Computed values

* Ni2In3 intermetallic in P-3m1, uniaxial strain ∥ [11-20]: +0.8%: MACE-MPA-0 (machine-learned potential) mean atomic volume 18.3 Å^3/atom; vs experiment: unstrained Ni2In3 (P-3m1): volume 17.65 Å³/atom (diffraction)
* Sc4Al3N7 (scandium aluminum nitride) in R3m: PET-OMat-S (machine-learned potential) lowest zone-centre optic mode frequency (negative when imaginary) 93.31 cm^-1
* Sb3AsO2S4 in Cm: rVV10 formation energy -0.63 eV per atom
* CaRuNiO6 (calcium ruthenium nickel oxide) in P312: MACE-MPA-0 (machine-learned potential) modulus of rigidity (Hill average) 23.47 GPa, polycrystalline Young's modulus (Hill) 58.48 GPa, elastic stiffness c11 58.70 GPa, elastic stiffness c12 4.24 GPa, elastic stiffness c13 43.05 GPa, elastic stiffness c33 126.0 GPa
* GeSi5C5Sn in P3m1, ε_biax = +0.8% in the (0001) plane: r2SCAN εzz (z normal to the (0001) plane) -0.253 %
* NbW3 intermetallic in Immm: HSE06 lowest zone-centre optic mode frequency (negative when imaginary) 157.8 cm^-1
* CaLa2YRu intermetallic in P4/mmm: PBEsol bulk elastic modulus 45 GPa
* D019 AlZr3: HSE06 formation energy -0.30 eV per atom
* Ga3PAsSb in Imm2: PBEsol (remark: doubtful: the gap is so narrow that the bands may be inverted) harmonic mean of the directional hole effective masses 0.066 m_e
* Y2IrSi (yttrium iridium silicide) in Amm2, uniaxial [001] strain of +2%, laterally clamped: r2SCAN DOS within ~0.2 eV of EF 0.641 states/eV per atom, mean Fermi speed 3.245 10⁵ m/s, energy relative to the unstrained structure 3.476 meV/atom, uniaxial stress (tension positive) 2.484 GPa
* CaNi2Cd in R-3m, on the lattice of BaNi2Cd: r2SCAN lowest zone-centre optic mode frequency (negative when imaginary) 61.89 cm^-1
* In5P3As2 in Imm2: LDA mean atomic volume 25.6 Å^3/atom
* KInC2O6 in R-3: PBEsol mean atomic volume 13.2 Å^3/atom
* ZnIn2GeO6 in P-3m1: LDA computed bandgap energy 0.00 eV
* AgInSb (silver indium antimonide) in Ima2: HSE06 mean atomic volume 23.7 Å^3/atom
* MoAuSe4 (molybdenum gold selenide) in P2/m: HSE06 DOS within ~0.4 eV of EF 0.375 states/eV per atom, maximum phonon frequency at Γ (simulation cell) 270.1 cm^-1
* In4GeSb2Te in I-42m: r2SCAN formation energy -0.24 eV per atom
* PSeBr in R3m: PET-OMat-S+D3(BJ) (machine-learned potential) modulus of rigidity (Hill average) 13.47 GPa, polycrystalline Young's modulus (Hill) 34.11 GPa, elastic stiffness c11 71.71 GPa, elastic stiffness c12 27.84 GPa, elastic stiffness c13 6.05 GPa, elastic stiffness c33 28.15 GPa
* CdTiSeO6 in P312: HSE06 lowest zone-centre optic mode frequency (negative when imaginary) 90.62 cm^-1
* ScNbSe4 (scandium niobium selenide) in P2/c: r2SCAN ⟨d⟩ from the Se site to its 3 NNs 2.633 Å
* MnGa2SO3 in P1: mBJ (remark: not the ground state) magnetic moment 0.71 μB/atom
* MgTiRhGa in F-43m: PET-OMAD-S (machine-learned potential) mean atomic volume 14.8 Å^3/atom
* TaN in Pm-3m: r²SCAN+SOC DOS within ~0.2 eV of EF 0.699 states/eV per atom
* LaCd5 intermetallic in P6/mmm: LDA formation energy -0.26 eV per atom